DFT results

compound; symmetry; case; functional; remark; volume [Å³ per atom]; measured
InAuTe; P63/mmc; -; GGA-PBE; doubtful: it relaxed to a cell whose proportions differ from the given one's by over 8%; 29.6; -
BiSbTe2; P3m1; +2.4% axial strain in the [1-100] direction; MACE-MPA-0+D3(BJ) (machine-learned potential); -; 33.4; -
strontium nickel oxide Sr3Ni2O5; Immm; (100)-plane biaxial strain: -1.2%; rigid-ion Morse (force field); doubtful: it relaxed to a cell whose proportions differ from the given one's by over 8%; 14.3; -
InAl2Bi3; I-4m2; -; PET-MAD-S 1.6+D3(BJ) (machine-learned potential); -; 33.7; -
MnS; R-3m; -; CHGNet 0.3.0 (machine-learned potential); -; 17.1; MnS (F-43m): volume = 21.95 Å³/atom (diffraction)
ordered SnS1.5Se0.5; Cm; -; r2SCAN+D3(BJ); -; 23.9; -
Pb2LaTaO6; C2/m; -; MACE-MPA-0+D3(BJ) (machine-learned potential); -; 15.5; -
titanium tantalum oxide TiTaO4; Cmmm; -; PET-OMat-S (machine-learned potential); -; 11.5; -
Ge2O5SiZn; P3m1; -; rev-vdW-DF2; -; 13.0; -
MnCoNi6; C2/m; -0.5% biaxial strain in the (001) plane; MEAM (force field); -; 11.1; -
Li-Pt compound Li2Pt; P6/mmm; -; GGA-PBE; -; 13.6; volume = 13.46 Å³/atom (diffraction)
ordered In0.4Ga0.6As; R3m; (0001)-plane biaxial strain: +1%; PW91; -; 26.9; -
BGa3N8Sc4; Pm; -; PET-OMAD-S (machine-learned potential); -; 12.0; -
ReO3-type aluminium trifluoride; -; -; GGA-PBEsol; -; 11.7; AlF3 (R-3c): volume = 10.90 Å³/atom (diffraction)
fcc platinum; -; -; revTPSS; -; 15.0; volume = 15.09 Å³/atom (diffraction)
ReNCl4; I4; +2.4% uniaxial strain along [001]; rev-vdW-DF2; -; 22.7; -